Calculated properties

Q: What does vdW-DF-cx give for Sr2CaWO6 (space group P21/c)?
A: The unit-cell parameter a is 5.741 Å, the b-axis length is 5.864 Å, the cell length c is 9.998 Å and the unit cell parameter beta is 125.22 deg.
Experiment gives Sr2CaWO6 (P21/c) a = 5.77, b = 5.854 Å (powder X-ray diffraction, on the paper's own axes).

Task: estimate the revPBE+D3 result for Zn2Te3O8 (space group C2/c).
Answer: static relative permittivity 19
Measurements on it find a static permittivity of 16.2 (polycrystal, microwave measurement).

Q: What does vdW-DF3-opt2 give for MgCr2O4 (space group Cmcm)?
A: The incompressibility is 195 GPa.
Measurements on it find a bulk modulus of 185.4 GPa (with its pressure derivative fixed at 4, by x-ray diffraction under pressure).

Q: What does PBE0 give for zinc-blende AlP (space group F-43m)?
A: The orientation-averaged shear modulus G is 51.3 GPa, the E (polycrystalline average) is 130 GPa, the effective isotropic Poisson ratio is 0.262, the C11 is 138 GPa, the C12 is 67.4 GPa and the C13 is 67.4 GPa.

Q: What does r2SCAN0 give for Hg3Se2Br2 (space group C2/m, monoclinic) (geometry: r2SCAN-rVV10)?
A: The calculated smallest direct gap is 3.37 eV.
Experimentally, it has a band gap of 2.22 eV (direct).

Task: estimate the revTPSS result for α-InCl (space group P213).
Answer: unit-cell parameter a 12.154 Å
Experiment gives it a = 12.37 Å (cubic).

Task: estimate the HSEsol result for GdAlO3 perovskite (space group Pnma, orthorhombic).
Answer: Gd spin moment 6.87 μB
Experimentally, it has an ordered moment of 6.1 μB (for Gd, below 0.83 of the Néel temperature, neutron diffraction).

Task: estimate the B3LYP result for double perovskite Ba2EuSbO6 (remark: of the electrons alone, at long wavelengths).
Answer: index of refraction (n) 1.97 and birefringence Δn 0.00791

Task: estimate the vdW-DF3-opt2 result for CrSi (space group P213, cubic).
Answer: magnetic moment 0.0 μB/atom

Q: What does optB88-vdW give for B2 PdAl (space group Pm-3m)?
A: The unit-cell parameter a is 3.073 Å.
Experiment gives PdAl (Pm-3m) a = 3.043 Å (CsCl type, high-temperature modification, X-ray diffraction).

Q: What does r2SCAN+rVV10 give for Zn3In2S6 (space group P3m1, trigonal)?
A: The heat of formation is -0.8 eV/atom.

Task: estimate the r2SCAN+D3 result for zinc-blende HgTe.
Answer: incompressibility 42 GPa
In the lab, it shows a bulk modulus of 43 GPa (zincblende).

Q: What does r2SCAN+rVV10 give for C49 ZrSi2?
A: The heat of formation is -0.7 eV/atom.
When it is measured, the formation enthalpy is -159.5 kJ/mol (orthorhombic).

Q: What does r2SCANh give for hcp Tm (space group P63/mmc, hexagonal)?
A: The incompressibility is 48 GPa.
In experiments on it, the bulk modulus is 45.1 GPa (polycrystal, 300 K).

Q: What does r²SCAN give for CrB-type NbB (space group Cmcm, orthorhombic)?
A: The longitudinal sound speed is 8.56 km/s, the transverse sound velocity is 5.28 km/s and the Debye characteristic temperature is 769 K.
Experimentally, NbB (Cmcm) has a Debye temperature of 566 K (calorimetric, traces of Nb3B2, low-temperature specific heat).

Task: estimate the r2SCANh result for cubic perovskite BaSnO3.
Answer: ion-clamped dielectric constant 4.10
Experimentally, it has an electronic permittivity of 3.39 (single crystal, 298 K, melt-grown, ellipsometry).